Calculated properties

Q: What does RPBE give for GaP (gallium(III) phosphide) (at 0.5 GPa)?
A: The hole mass (harmonic mean over directions) is 0.192 m_e.
Measurements on GaP (zincblende, F-43m) at ambient pressure find a hole mass of 0.5 m_e (300 K).

Q: What does PBEsol give for zinc blende mercuric selenide (at 8 GPa)?
A: The volume is 25.8 Å³/atom.
Experimentally, HgSe (F-43m) at ambient pressure has a volume of 28.07 Å³/atom (diffraction).

Task: estimate the PET-OMAD-S (machine-learned potential) result for monoclinic Na (elemental sodium) [C2/m, #12] (remark: doubtful).
Answer: elastic Debye temperature 164.1 K
In experiments on Na (Im-3m), the Debye temperature is 157 K (0 K, calorimetric).

Q: What does r2SCAN give for hexagonal ScAuSn [P6$_{3}$/mmc, #194]?
A: The energy of formation is -0.62 eV/atom.